crystal, symmetry, system, theory, remark, result, experiment
AlCu11, C2/m, -, PET-OMat-S (machine-learned potential), -, formation energy -0.06 eV per atom, -
corundum-type Ga2O3, -, -, DFT-r2SCAN, -, hole effective mass mh* harmonically averaged over directions 1.368 mₑ, -
BeCN2, I-42d, +1.5% biaxial strain in the (001) plane, DFT-r2SCAN, -, hole effective mass mh* harmonically averaged over directions 1.844 mₑ; E_strain 1.229 meV atom⁻¹; mean in-plane stress σ∥ (positive = tensile) 1.789 GPa, -
Al4Ni2CoIr, Pmm2, -, DFT-HSE06, -, mean density of states in a window of roughly ±0.4 eV centred on EF 0.292 states/eV per atom, -
HfRu2VN4, P3m1, on the lattice of VRu2MoN4, DFT-r2SCAN, -, mean NN distance 2.036 Å; mean bond length between the Hf site and its 6 nearest neighbours 2.257 Å, -
EuSe2, I4/mmm, -, MACE-MPA-0 (machine-learned potential), without LO-TO splitting, top zone-centre optical mode 145 cm-1, -
TlAg2BaSe4, I-42m, -, DFT-PBEsol, -, c33 46.35 GPa; c44 14.20 GPa; Hill-averaged Poisson ratio 0.325; longitudinal sound velocity vl (polycrystalline) 3.207 km s⁻¹; transverse wave speed cT in a polycrystalline solid 1.633 km s⁻¹; θD from elastic constants 182.4 K, -
ZrHfMg2Sb4, P2/m, -, DFT-r2SCAN, -, mean bond length between the Mg site and its 6 nearest neighbours 2.968 Å, -
rutile MgF2, -, -3% biaxial strain in the (001) plane, DFT-r2SCAN, without LO-TO splitting, top zone-centre optical mode 571 cm-1, unstrained MgF2 (P42/mnm): highest zone-centre phonon = 515 cm⁻¹ (polarized Raman scattering at room temperature)
Cd4Y, Pmma, -, DFT-r2SCAN, -, incompressibility 61 GPa, -
Al3GaInP5, R3m, -, DFT-PBEsol, -, effective mass of electrons 0.35 mₑ, -
GaTa2Cl6, C2/m, -, DFT (LDA), -, mean density of states in a window of roughly ±0.2 eV centred on EF 0.186 states/eV per atom, -
Nb15Co, Cmmm, "+1.6% uniaxial strain along [010], other dimensions held", DFT-PBEsol, -, theoretical band gap Eg 0.00 eV, -
HgCdCu4Cl8, Amm2, on the lattice of Cu4CdHgBr8, DFT-HSE06, -, theoretical band gap Eg 1.96 eV, -
Y2SbTe, Fd-3m, -, MACE-MPA-0 (machine-learned potential), -, formation energy -1.31 eV per atom, -
β-SnSe, Cmcm, +3% biaxial strain in the (001) plane, r2SCAN+rVV10, -, maximum first-shell bond length around selenium 3.026 Å; strain along the (001) plane normal -1.652 %, -